First-principles data

1. ordered Ge2.5Si0.5N4 (R-3m), +3% biaxial strain in the (0001) plane: HSE06@PBE computed band gap 2.8 eV
2. In3GaP4 (Amm2): GLLB-SC computed smallest direct gap 1.367 eV; vs experimental value: In0.75Ga0.25P (P63mc): band gap 1.6 eV (nanostructure, 10 K, photoluminescence assigned to band-to-band emission)
3. HfNCl (R-3m), +2.4% biaxial strain in the (0001) plane: PET-OMAD-S+D3(BJ) (machine-learned potential) volume 17 Å³/atom
4. Zr3Mg (Pm-3n): PBEsol (remark: doubtful) density of states within about 0.2 eV of the Fermi level 1.045 states/eV per atom
5. ordered Si0.625Ge0.375 (P-43m), -2% biaxial strain in the (110) plane: Tersoff (force field) volume 20 Å³/atom
6. ordered Sn0.25Ge0.75Se (Pm), +2% uniaxial strain along [100]: rev-vdW-DF2 (remark: doubtful) hole mass (harmonic mean over directions) 0.435 m_e
7. Sr2CaO3 (P-3m1), +1.2% biaxial strain in the (0001) plane: GW (G0W0@PBE) computed band gap 5.2 eV
8. diamond (C), -1% uniaxial strain along [110]: r2SCAN+D3(BJ) volume 6 Å³/atom; vs experimental value: unstrained C (Fd-3m): volume 5.67 Å³/atom (323 K, diffraction)
9. LiCo7O8 (R-3m): PET-OMat-S (machine-learned potential) (remark: doubtful) bulk modulus 150 GPa
10. WS3 (P6/mmm), at 2 GPa: GFN1-xTB (tight binding) density of states within about 0.4 eV of the Fermi level 0.296 states/eV per atom
11. Na4ZrCO6 (C2), +1.5% biaxial strain in the (010) plane: LDA mean electron mass 0.57 m_e
12. RbMnV2O7 (P2/c): PBE+U energy of formation -2.3 eV/atom